Crystal  Space group  Theory  Result  experiment
Y2Mo4O15  P21/c  DFT-PBE  mean atomic volume 16.8 Å^3/atom  volume = 15.79 Å³/atom (293 K, diffraction)
NaCl-type AgF  -  r2SCAN0  zone-center transverse-optic mode frequency ω_TO 187 cm^-1  zone-centre TO phonon = 5.1 THz (NaCl structure)